First-principles data

r2SCAN meta-GGA gives ZrTiAs (I4/mmm) (at 15 GPa) a lattice constant a of 3.666 Å, a lattice constant c of 14.48 Å, a density of 7.303 g/cm³, a mean distance to the nearest neighbour of 2.636 Å, a shortest distance from As to its first shell of neighbours of 2.622 Å and a longest distance from As to its first shell of neighbours of 2.764 Å. When ZrTiAs (La2Sb type, I4/mmm) at ambient pressure is measured, a = 3.793, c = 14.802 Å.
r2SCAN meta-GGA predicts that Sc2GaAl3 (R-3m) has a density of states within about 0.2 eV of the Fermi level of 0.522 states/eV per atom, a Drude plasma energy (mean over directions) of 4.127 eV, a Drude plasma energy (in the basal plane) of 4.134 eV, a Drude plasma energy (along c) of 4.113 eV, a resistivity times mean free path, ρλ (mean over directions) of 14.23 10⁻¹⁶ Ω m² and a resistivity times mean free path, ρλ (in the basal plane) of 14.29 10⁻¹⁶ Ω m².
r2SCAN meta-GGA gives SiZr2TiO8 (Cmm2) a hole mass (harmonic mean over directions) of 2.340 m_e.
HISS predicts that GaAlTeSSe (P1) has a hole mass (harmonic mean over directions) of 0.774 m_e and an energy of mixing from GaAlS2Se and GaAlTe2Se in the Cm structure of 13.31 meV/atom.
r2SCAN meta-GGA predicts that Ca4Mn4Sn3Ge (I4mm) (lattice fixed to that of Sr4Mn4Sn3Ge) has a density of states within about 0.4 eV of the Fermi level of 0.397 states/eV per atom, a spin polarisation near the Fermi level of -18.94 % and a largest spin moment on one atom of 4.329 μB.
DFT (PBEsol) predicts that Ta2BeNb3 (R-3m) has a formation energy of 0.16 eV/atom.
DD-RSH-CAM gives LiTiNO (P-6m2) (lattice fixed to that of LiZrNO) a calculated band gap of 1.74 eV.
r2SCAN meta-GGA predicts that MgSiO3 (magnesium metasilicate) (Ibam) (applied [001]–[010] shear of +2.25%) (remark: without LO-TO splitting) has a highest zone-center phonon frequency of 1123 cm-1. Measurements on unstrained MgSiO3 (R-3) find a highest zone-centre phonon of 802 cm⁻¹ (powder, 293 K, Raman spectroscopy).